DFT results

According to DFT-PBEsol, Mn2NiZnC in P4/mmm (120° magnetic spiral) has a net spin moment of 0.00 μB per atom. According to MN15-L, ZrTa2Fe3 in P4/mmm (biaxially strained by -1.2% in the (001) plane) (remark: doubtful) has a net spin moment of 0.22 μB per atom. At the DFT-PBEsol level, Pd4Co5Ni in P-6m2 shows a net spin moment of 1.09 μB per atom. At the HSEsol level, Co5Ni3Pt2 in Amm2 (+4.5% shear strain between [010] and [001]) shows a net spin moment of 1.34 μB per atom. At the PBEsol+SOC level, FeCoNi2 in I4/mmm (-2.4% biaxial strain in the (001) plane) shows a net spin moment of 1.37 μB per atom. At the DFT (r2SCAN) level, CoFeBi2O8 in Cmmm shows a net spin moment of 0.39 μB per atom. According to OFR2, TiFeSi2 in Fm-3m has a net spin moment of 0.57 μB per atom. At the DFT (LDA) level, Heusler NbCo2Al in Fm-3m (-0.5% uniaxial strain along [001]) shows a net spin moment of 0.43 μB per atom. In experiments on unstrained NbCo2Al (L2_1, Fm-3m), the saturation moment per atom is 0.338 μB. According to DFT (r2SCAN), VPd6In in P4/mmm (at 2.5 GPa) has a net spin moment of 0.14 μB per atom. At the LDA (VWN) level, USbTe in I4/mmm shows a net spin moment of 0.79 μB per atom. Experiment gives USbTe (P4/nmm) a saturation moment per atom of 0.64 μB (5 K, spontaneous moment from easy-axis magnetisation). According to hybrid DFT (HSE06), K2CoTe2 in Ibam (ferromagnetic configuration) has a net spin moment of 0.60 μB per atom. At the LDA+U level, Fe3GeO4 in I-42m (at 1.5 GPa) (remark: not the ground state) shows a net spin moment of 1.50 μB per atom. At the hybrid DFT (HSE06) level, Nb2WVS8 in Cmmm shows a net spin moment of 0.12 μB per atom. According to DFT-PBEsol, Zr2FeIr2CoGa2 in P-4m2 has a net spin moment of 0.10 μB per atom. At the TASK level, MnPd3PtNi3 in P-4m2 (remark: doubtful) shows a net spin moment of 0.91 μB per atom. According to MS0, CoPd3 in Cmmm (remark: doubtful: the cell isn't fully relaxed) has a net spin moment of 0.81 μB per atom. Measurements on CoPd3 (phase not stated) find a saturation moment per atom of 0.84 μB. At the rev-vdW-DF2 level, TiMnTe4 in C2/m shows a net spin moment of 0.46 μB per atom. According to hybrid DFT (HSE06), Nb2MnAu9 in P4/mmm has a net spin moment of 0.85 μB per atom. According to HSE03, Ba2MnO3 in P-3m1 has a net spin moment of 0.83 μB per atom. At the DFT (r2SCAN) level, HfV2SnS8 in P2/m (AFM stacking of FM (001) layers) shows a net spin moment of 0.00 μB per atom. According to DFT-PBEsol, Np2Te5 in P42/nmc (+1.5% uniaxial deformation along [110], cell otherwise fixed) (remark: doubtful: the k-mesh, or the interpolation on it, may be too coarse) has a net spin moment of 0.92 μB per atom. According to DFT-PBEsol, Fe13Ir3 in P4/mmm has a net spin moment of 2.20 μB per atom. According to DFT-PBEsol, Li4MnVAs3O12 in P1 has a net spin moment of 0.33 μB per atom. At the mBEEF level, La6IrO12 in R-3 (biaxially strained by +3% in the (0001) plane) shows a net spin moment of 0.16 μB per atom.